According to EAM (force field), AgAuCu4 (Amm2) (1 + 1 superlattice) has a volume per atom of 13.8 Å³ per atom.
According to DFT-PBEsol, Pt3PdCoNiSi3Ge3 (Pm, No. 6) (1 + 1 superlattice) has a volume per atom of 14.0 Å³ per atom.
According to PET-OMat-S (machine-learned potential), W4B3C3 (C2/m, No. 12) (2 + 2 superlattice) has a volume per atom of 10.1 Å³ per atom.
According to SevenNet-l3i5 (machine-learned potential), Fe2SiSe (Cmcm, No. 63) (remark: doubtful: it relaxed to a cell whose proportions differ from the given one's by over 8%) has a volume per atom of 14.7 Å³ per atom.
According to MS2, rock-salt VC (Fm-3m, No. 225) has a volume per atom of 8.9 Å³ per atom. Measurements on VC (Fm-3m) find a volume of 9.14 Å³/atom (diffraction).
According to DFT-HSE06, InVO4-V has a volume per atom of 10.9 Å³ per atom. Experimentally, InVO4 (Cmcm) has a volume of 13.53 Å³/atom (diffraction).
According to PET-OMat-S (machine-learned potential), NiZnGa (P42/mmc, No. 131) has a volume per atom of 15.3 Å³ per atom.
According to DFT-r2SCAN, L12 TiPd3 has a volume per atom of 14.8 Å³ per atom. Experiment gives it a volume of 13.94 Å³/atom (diffraction).